Computed values

- InGaAl₄P₆ (#21), +0.75% strain applied along the [010] axis: GFN1-xTB (tight binding) volume 22.4 Å³ per atom
- Cu (#225): r2SCAN+rVV10 volume 11.3 Å³ per atom; vs measured: volume 11.60 Å³/atom (diffraction)
- YRe₂SiC (#63): SevenNet-l3i5 (machine-learned potential) volume 15.8 Å³ per atom
- cubic KNbO₃, (001) plane strained biaxially by -1%: DFT (PBEsol) volume 12.5 Å³ per atom; vs measured: unstrained KNbO3 (P4mm): volume 12.98 Å³/atom (diffraction)
- ZrTiSe4 (P-4m2), at 4.5 GPa: DFT (PBEsol) volume 20.9 Å³ per atom; vs measured: ZrTiSe4 (P2/m) at ambient pressure: volume 23.13 Å³/atom (diffraction)
- SnSi (I212121): PET-OMat-S (machine-learned potential) volume 27.6 Å³ per atom
- BaSrTi₂O₆ (#225): PET-OMAD-S (machine-learned potential) (remark: doubtful: the cells may differ in a second way, such as a distortion that only some of them made, so their differences needn't come from the stated change) volume 12.2 Å³ per atom
- cubic GeTe (#225): PET-MAD-S 1.6 (machine-learned potential) volume 26.6 Å³ per atom; vs measured: volume 27.16 Å³/atom (diffraction)
- Mo₇W (#229): EAM (force field) volume 15.7 Å³ per atom
- LaAlO₃ (#74): SevenNet-0 (machine-learned potential) volume 11.1 Å³ per atom; vs measured: LaAlO3 (Pm-3m): volume 11.11 Å³/atom (diffraction)
- Co₂P (#225), (001) plane strained biaxially by +0.75%: DFT (PBEsol) volume 11.1 Å³ per atom; vs measured: unstrained Co2P (Pnma): volume 10.92 Å³/atom (diffraction)
- Mg₃Hg₂ZnTe₆ (#156): DFT (PBE) volume 34.3 Å³ per atom
- wurtzite InP (#186): TPSS volume 26.3 Å³ per atom; vs measured: InP (F-43m): volume 25.27 Å³/atom (diffraction)
- ScNbO4 (P-4m2), at 5 GPa: PET-OMAD-S (machine-learned potential) volume 10.2 Å³ per atom
- Mn5CuSb2 (I4/mcm): DFT (PBE) volume 15.5 Å³ per atom
- Al6P5N (P31m), +2.4% biaxial strain in the (0001) plane: DFT (PBEsol) volume 19.0 Å³ per atom